DFT results

Compound & Symmetry & Theory & Remark & ΔH$_f$ [eV per atom] & experiment \\
\hline
InMgSb & R3m & HSE06 & doubtful: it includes the strain energy of another functional's geometry & -0.12 & - \\
Hf$_2$ZrNi$_4$Sb$_4$ & I$\bar{4}$2m & PBEsol & - & -0.65 & - \\
Sr2Pt3AuPb4 & P-4m2 & PBEsol & - & -0.44 & - \\
Hf$_5$Ir$_4$Pd & P4/mmm & r2SCAN & - & -0.93 & - \\
NbMo$_2$Se$_2$Te$_4$ & P3m1 & LDA & - & -0.48 & - \\
C$_{10}$H$_4$F$_2$O$_2$S & Pnma & rVV10 & - & -0.34 & - \\
lanthanum iron oxide & P4mm & rev-vdW-DF2 & - & -2.57 & LaFeO3 (Pnma): formation enthalpy -1374 kJ/mol (298 K) \\
Hg$_2$Pb$_3$SSe$_4$ & R3m & PBEsol & - & -0.24 & - \\